First-principles data

rock-salt SrTe (space group Fm-3m) by DFT (PBEsol) => volume per atom 36 A^3/atom
PbMgSeTe (space group R3m) by PET-OMAD-S (machine-learned potential) => volume per atom 27 A^3/atom
NaNCO (space group R3m) by r2SCAN meta-GGA => volume per atom 14 A^3/atom; vs observed: volume = 13.93 Å³/atom (diffraction)
rock-salt SrS (space group Fm-3m) by DFT (PBE) => volume per atom 28 A^3/atom; vs observed: volume = 27.26 Å³/atom (diffraction)
gamma-ZrH (space group P42/mmc) by revPBE => volume per atom 13 A^3/atom; vs observed: volume = 13.01 Å³/atom (diffraction)
MoRu2Al (space group Fm-3m) by r2SCAN meta-GGA => volume per atom 14 A^3/atom
VGa₂ (space group P6/mmm) by DFT (PBEsol) => volume per atom 14 A^3/atom
GaSb-I, at 1 GPa by DFT-LDA => volume per atom 27 A^3/atom
Na₄BrF₃ (space group Pm-3m) by DFT (PBE) => volume per atom 18 A^3/atom
zinc-blende InP, (001)-plane biaxial strain: +0.75% by Vashishta (force field) => volume per atom 25 A^3/atom; vs observed: unstrained InP (F-43m): volume = 25.03 Å³/atom (diffraction)
SnGe (space group F-43m) by r2SCAN+SOC => volume per atom 29 A^3/atom
osbornite (TiN), under uniaxial strain of -2% in the [111] direction by DFT (PBEsol) => volume per atom 9 A^3/atom; vs observed: unstrained TiN (Fm-3m): volume = 9.49 Å³/atom (diffraction)